{"formula": "B2 RuTa", "xc": "DFT (r2SCAN)", "total magnetic moment per atom [μ_B/atom]": 0.27}
{"formula": "Mg2Ag5Cd5", "sg": "C2/m", "xc": "DFT (r2SCAN)", "theoretical density [g/cc]": 8.45, "energy above the convex hull of competing phases [meV/atom]": 19, "E_coh [eV per atom]": 2.03, "N(E_F) [per eV per atom]": 0.26}
{"formula": "Co7Mn2Er3", "sg": "R-3m", "xc": "DFT (r2SCAN)", "bulk modulus B_0 [GPa]": 126}
{"formula": "Ga35BiSe36", "sg": "P3m1", "xc": "HSE06+D3", "heat of formation [eV per atom]": -0.64}
{"formula": "Ho2NiSi3", "sg": "P6/mmm", "xc": "DFT (r2SCAN)", "heat of formation [eV per atom]": -0.91}
{"formula": "MgSiO3", "sg": "Pbca", "xc": "DFT (r2SCAN)", "calculated lowest direct bandgap [eV]": 5.69, "observed": "band gap = 8.8 eV (enstatite, 300 K, normal-incidence specular reflectance)"}
{"formula": "Cu2RbI3(210)", "sg": "Pnma", "xc": "DFT (r2SCAN)", "surface energy σ [J m⁻²]": 0.14}
{"formula": "W2FeLi2O8", "sg": "P-1", "xc": "r2SCAN+rVV10", "total magnetic moment per atom [μ_B/atom]": 0.00}
{"formula": "ScZr2Sb", "sg": "P42/mmc", "case": "(210) surface", "xc": "DFT-PBEsol", "surface energy σ [J m⁻²]": 1.55}
{"formula": "PdCaTeO6(0001)", "sg": "P-31c", "xc": "DFT (r2SCAN)", "ionization potential (IP) [eV]": 4.85}
{"formula": "BaCu2Sb2", "sg": "P4/nmm", "xc": "DFT (r2SCAN)", "heat of formation [eV per atom]": -0.55}
{"formula": "VO2(B)", "case": "(100) surface plane", "xc": "r2SCAN+U", "surface energy σ [J m⁻²]": 0.72}
{"formula": "ZrTiAs", "sg": "I4/mmm", "case": "interstitial H", "xc": "DFT (r2SCAN)", "interstitial hydrogen binding energy [eV]": 0.75, "partial atomic volume of a single added H atom [Å3]": 1.0, "change in the cell's net magnetic moment due to a single hydrogen interstitial [μ_B]": 0.00}
{"formula": "NbSc5N6", "sg": "C2/m", "case": "neutral N vacancy defect, N-rich", "xc": "DFT (r2SCAN)", "E_form [eV]": 4.14}
{"formula": "Hf5BN4", "sg": "I4/m", "xc": "DFT (r2SCAN)", "shear modulus [GPa]": 181, "modulus of elasticity in tension [GPa]": 440}
{"formula": "Hf3C2N", "sg": "P-3m1", "case": "Si interstitial", "xc": "DFT (r2SCAN)", "remark": "with one N atom pushed out of its site", "interstitial silicon binding energy [eV]": -7.20, "partial atomic volume of a single added Si atom [Å3]": 22.5}
{"formula": "InSc2C", "sg": "P63/mmc", "case": "pH: 7", "xc": "a Pourbaix diagram (r2SCAN, with tabulated energies of ions and oxides)", "Pourbaix decomposition energy at pH 7 and 1.23 V [eV per atom]": 6.24, "mole fraction of constituent elements other than O and H leached or evolved as gas at 1.23 V, pH 7 [%]": 25, "PBR based on oxygen-containing solid products (pH 7, 1.23 V)": 1.7}
{"formula": "VFeAs2", "sg": "Pbcn", "case": "(110) surface", "xc": "DFT (r2SCAN)", "vacuum work function [eV]": 4.89}
{"formula": "Ag16Cu8OsO32P7", "sg": "P1", "xc": "r2SCANh", "remark": "the magnetic order is undecided", "total magnetic moment per atom [μ_B/atom]": 0.02}
{"formula": "Ag2PtY3", "sg": "P-3m1", "xc": "DFT (r2SCAN)", "shear modulus [GPa]": 33, "modulus of elasticity in tension [GPa]": 88}
{"formula": "Bi2LaLi(113)", "sg": "P4/nmm", "xc": "r2SCAN+rVV10", "surface energy σ [J m⁻²]": 0.87}
{"formula": "K5P3O10", "sg": "C2/c", "xc": "DD-r2SCANH", "DD-r²SCANH direct–fundamental gap difference E_g,dir − E_g [eV]": 0.05}
{"formula": "Mg2Mn2Ta2O9", "sg": "P-3c1", "case": "neutral O vacancy, O-rich", "xc": "DFT (r2SCAN)", "E_form [eV]": 5.53}
{"formula": "Se", "sg": "R-3", "xc": "r2SCAN+rVV10", "shear modulus [GPa]": 10, "modulus of elasticity in tension [GPa]": 25, "observed": "Se (amorphous): Young's modulus = 10.3 GPa (293 K); Se (gray, P3121): shear modulus = 6.46 GPa"}
{"formula": "Fe3Mn3Si2", "sg": "R3m", "xc": "DFT (r2SCAN)", "bulk modulus B_0 [GPa]": 138}
{"formula": "InCuTi2", "sg": "P4/mmm", "xc": "r2SCAN+rVV10", "heat of formation [eV per atom]": -0.18}
{"formula": "CoW15B16", "sg": "C2", "case": "dilute-limit Co incorporation", "xc": "DFT (r2SCAN)", "impurity solution enthalpy [eV]": 0.31, "enthalpy of solution of the dopant at saturation [eV]": 1.09, "dopant relaxation volume [Å3]": -3.5, "E_b (solute–vacancy) [eV]": -0.24}
{"formula": "Ti5Sr4Si4O22", "sg": "C2/m", "xc": "DFT (r2SCAN)", "shear modulus [GPa]": 64, "modulus of elasticity in tension [GPa]": 168}
{"formula": "Ta3Sb5O15", "sg": "Pnc2", "xc": "r2SCAN+rVV10", "total magnetic moment per atom [μ_B/atom]": 0.00}
{"formula": "Zn8Fe4SbO32P7", "sg": "P1", "xc": "r2SCANh", "calculated electronic band gap E_g with SOC included [eV]": 1.90, "theoretical density [g/cc]": 4.15, "energy above the convex hull of competing phases [meV/atom]": 67}
{"formula": "B1 MgS", "xc": "hybrid DFT (HSE06)", "cell volume per atom [Å^3/atom]": 17.5, "observed": "volume = 17.61 Å³/atom (diffraction)"}
{"formula": "ZrTl2O3", "sg": "P21/m", "xc": "vdW-DF-cx", "heat of formation [eV per atom]": -2.04}